First-principles data

At the r2SCAN+rVV10 level, VS2 (vanadium disulfide) (P6_3mc) shows a net magnetic moment μ of 0.3 μB/atom. At the HSE06 hybrid DFT level, ZrTiClF5 (I4mm) (remark: not the ground state) shows a net magnetic moment μ of 0.2 μB/atom. According to SOGGA, Na2Ni3 (C2/m) has a net magnetic moment μ of 0.2 μB/atom. According to PBEsol+SOC, Sr2Cr3As2O2 (I-4m2) has a net magnetic moment μ of 0.4 μB/atom. According to r2SCAN+D3(BJ), PtNO2F6 (Cmmm) (at 6 GPa) has a net magnetic moment μ of 0.1 μB/atom. According to r2SCAN meta-GGA, Fe3Zn (R-3m) has a net magnetic moment μ of 1.9 μB/atom. At the PBEsol+SOC level, quaternary Heusler MnCoNiSn (F-43m) shows a net magnetic moment μ of 1.2 μB/atom. Measurements on MnCoNiSn (F-43m) find a saturation moment per atom of 1.2 μB (5 K, magnetisation isotherm to 50 kOe). According to HSE06 hybrid DFT, Co3Al2Si (P4/mmm) has a net magnetic moment μ of 0.3 μB/atom. At the r2SCAN+SOC level, AlB2-type CrB2 (P6/mmm) (+1.5% shear strain between [1-100] and [11-20]) shows a net magnetic moment μ of 0.7 μB/atom. According to DFT (PBEsol), VWO5 (P4/n) has a net magnetic moment μ of 0.1 μB/atom. At the DFT (PBEsol) level, Ti2CrMn2Fe (C2/m) shows a net magnetic moment μ of 0.3 μB/atom. At the OFR2 level, RbVSe2 (I-4m2) shows a net magnetic moment μ of 0.5 μB/atom. At the HISS level, Mn8N (Fm-3m) shows a net magnetic moment μ of 4.0 μB/atom. At the r2SCAN+SOC level, TaCo2Al (Fm-3m) (-0.75% biaxial strain in the (001) plane) shows a net magnetic moment μ of 0.5 μB/atom. Experiment gives unstrained TaCo2Al (L2_1, Fm-3m) a saturation moment per atom of 0.375 μB. According to optB86b-vdW+SOC, Pd7Fe (Fm-3m) has a net magnetic moment μ of 0.7 μB/atom. According to HSE06 hybrid DFT, VSnO4 (I4_1md) has a net magnetic moment μ of 0.2 μB/atom. At the WC level, MnIr3 (P4/mmm) (+2.25% biaxial strain in the (110) plane) (remark: not the ground state) shows a net magnetic moment μ of 0.0 μB/atom. According to SCAN, HfRh2Fe (P4/mmm) (remark: not the ground state) has a net magnetic moment μ of 1.0 μB/atom. According to PBEsol+SOC, Sr2CoZnO2Se2 (P3m1) (-1.5% uniaxial strain along [11-20]) (remark: not the ground state) has a net magnetic moment μ of 0.4 μB/atom. At the rVV10 level, Cu2MoBr6 (R-3) (+2.4% biaxial strain in the (0001) plane) shows a net magnetic moment μ of 0.2 μB/atom. According to HSE06 hybrid DFT, La2GaFeO6 (R-3) (remark: not the ground state) has a net magnetic moment μ of 0.5 μB/atom. According to HSE06 hybrid DFT, Ti4MoCu3 (P4/mmm) has a net magnetic moment μ of 0.3 μB/atom. At the DFT (PBEsol) level, HfCo2In (Immm) shows a net magnetic moment μ of 0.3 μB/atom. According to r2SCAN+D3(BJ)-ATM, spinel CuGa2O4 (Fd-3m) has a net magnetic moment μ of 0.1 μB/atom. At the r2SCAN meta-GGA level, Cd2MnS3 (P6_3mc) (remark: not the ground state) shows a net magnetic moment μ of 0.8 μB/atom. At the AM05 level, Y6CrIn2N3 (C2/m) shows a net magnetic moment μ of 0.4 μB/atom. At the GAM level, MnGaGe (P4/nmm) shows a net magnetic moment μ of 1.0 μB/atom. In the lab, MnGaGe (P4/nmm) shows a saturation moment per atom of 0.553 μB (Cu2Sb type). At the DFT (PBEsol) level, SrRuO4F (C2/m) shows a net magnetic moment μ of 0.1 μB/atom. According to DFT-LDA, CoTi (P4/mmm) (on the lattice of CoMn) (remark: doubtful) has a net magnetic moment μ of 0.0 μB/atom. According to DFT (PBEsol), VZr2TiN4 (Cmmm) (on the lattice of HfZr2TiN4) has a net magnetic moment μ of 0.1 μB/atom. At the r2SCAN meta-GGA level, scheelite gadolinium vanadate shows a net magnetic moment μ of 1.2 μB/atom. At the mBEEF level, Y6Co4NiPd (I4/mmm) shows a net magnetic moment μ of 0.2 μB/atom.